Computed values

Q: What does the study of a defect (r2SCAN, along one configuration coordinate) give for a vanadium-for-germanium substitution in ordered MgSn0.5Ge0.5P2 (space group I-4)?
A: The FWHM of the defect emission band at 300 K is 0.23 eV and the Huang-Rhys factor of the defect is 3.8.

Q: What does r²SCAN give for MnFe3Si8 (space group P4/mmm)?
A: The calculated band gap is 0.00 eV.

Q: What does r²SCAN give for Pd2BaP4 (space group I4/mmm)?
A: The elongation ratio of the Wulff shape is 1.28, the flatness of the Wulff polyhedron is 1, the weighted surface energy of the Wulff shape is 0.57 J m⁻², the nanoparticle formation energy (size 5 nm) is -0.670 eV atom⁻¹ and the sphericity Ψ of the equilibrium particle shape is 0.94.

Task: estimate the r²SCAN result for the (105) face of alpha-ThSi2-type LaGe2 (space group I41/amd).
Answer: γ_surf 0.61 J m⁻²

Q: What does RPBE give for VNi5Cu2 (space group I4/mmm) (face: (1 1 4)) (remark: on (114))?
A: The RPBE potential of zero charge U_PZC is -0.10 V and the areal double-layer capacitance C_dl from DFT-RPBE is 21.1 μF/cm².

Task: estimate the r²SCAN result for Sc3Ir4Al (space group Pmmm).
Answer: cell volume per atom 15.8 A^3/atom

Q: What does r2SCAN+rVV10 give for GaNbGe (space group Cmcm)?
A: The magnetic moment per atom is 0.00 μB/atom.

Q: What does HSE06 give for GdV2O4 (space group Pnma)?
A: The magnetic moment per atom is 0.00 μB/atom.

Task: estimate the r²SCAN result for the (100) face of Ga2Mg3Ge3 (space group Pnma).
Answer: γ_surf 0.74 J m⁻²

Q: What does r²SCAN give for the (111) surface of Zn2AuGaO4 (space group I-42m) (remark: perhaps lowered by a distortion)?
A: The γ_surf is 0.71 J m⁻².

Q: What does r²SCAN give for the (01-18) surface of TaV2C2 (space group R-3m)?
A: The work function φ is 3.76 eV.

Q: What does r²SCAN give for the (010) surface of Mg2Rh3Al (space group Cmmm)?
A: The work function φ is 4.22 eV.

Task: estimate the HSE06 result for InZn2PN4 (space group Pmn21).
Answer: calculated band gap 2.81 eV

Q: What does r²SCAN give for the (100) face of Ni7Nb2 (space group C2/m) (spin-paired calculation)?
A: The work function φ is 4.39 eV.

Q: What does r²SCAN give for V5Si3N (space group P63/mcm)?
A: The cell volume per atom is 11.8 A^3/atom.

Task: estimate the r²SCAN result for Nb3Ti (space group P4/mmm).
Answer: magnetic moment per atom 0.00 μB/atom

Task: estimate the r2SCAN+rVV10 result for the neutral point defect V_S in Bi2Sr2S5 (space group Pnma).
Answer: change in total cell magnetization due to one vacancy 0.00 μ_B

Q: What does r2SCAN+rVV10 give for Ga3Zr10Sb3 (space group P-62m)?
A: The E_form is -0.74 eV atom⁻¹.

Task: estimate the HSE06 result for orthorhombic SnSe (space group Pnma).
Answer: calculated min. direct gap 1.30 eV
In the lab, it shows a smallest direct gap of 1.07 eV (orthorhombic (GeS-type, Pnma), single crystal, 20 K, photoreflectance).

Q: What does r²SCAN give for the (10-12) face of Ag3La12LiGe4S28 (space group P3) (remark: may be polar)?
A: The γ_surf is 0.75 J m⁻².

Task: estimate the r2SCANh result for V2PdO6 (space group C2/c).
Answer: calculated band gap 1.68 eV

Q: What does r2SCAN+U give for the (100) surface of Mg3NiO4 (space group Pm-3m)?
A: The energy of adsorption of H2O at a metal or metalloid ion site is -0.63 eV, the energy of adsorption of NH3 at a metal or metalloid ion site is -0.63 eV and the H2O adsorption energy minus NH3 adsorption energy on a metal/metalloid cation is -0.01 eV.

Task: estimate the the study of doping limits (r2SCAN+rVV10, against HSE06's band edges) result for ScSbS3 (space group P21/m).
Answer: E_pin(p-type) − E_VBM -0.47 eV

Q: What does r²SCAN give for Fe7Re2 (space group P-3m1)?
A: The magnetic moment per atom is 2.00 μB/atom.

Task: estimate the r2SCAN+rVV10 result for NbRhO4 (space group I41md).
Answer: magnetic moment per atom 0.00 μB/atom

Task: estimate the G0W0 from r2SCAN result for Dy3TaO7 (space group C2221) (remark: 4f levels left out).
Answer: calculated E_g^QP (G₀W₀) 5.74 eV

Task: estimate the derived from HSE06, and from the study of doping limits (r2SCAN+rVV10, against HSE06's band edges) result for Cu2MgIn2S5 (space group C2221).
Answer: energy difference between the n-type and p-type doping limits 0.85 eV

Q: What does G0W0 with spin-orbit coupling give for Mg4CdTe5 (space group P3m1)?
A: The calculated band gap is 2.74 eV.

Task: estimate the r²SCAN result for ordered Pb4ZnHf0.25Ti0.75Nb2O12 (space group Cm).
Answer: magnetic moment per atom 0.00 μB/atom

Q: What does r2SCAN+rVV10 give for CdHg2SeS2 (space group Cmc21)?
A: The incompressibility is 59 GPa.

Q: What does r²SCAN give for orthorhombic LaInO3 (space group Pnma)?
A: The crystal density is 7.12 g/cm³, the energy above the convex hull of competing phases is -31 meV per atom and the cohesive energy per atom is 5.77 eV atom⁻¹.

Task: estimate the r²SCAN result for Ti4ScN4 (space group I4/m).
Answer: surface energy γ of the lowest-energy face in its most stable termination at the nitrogen-rich limit 1.61 J m⁻² and Φ (lowest-energy face, lowest-energy termination, N-rich limit) 2.94 eV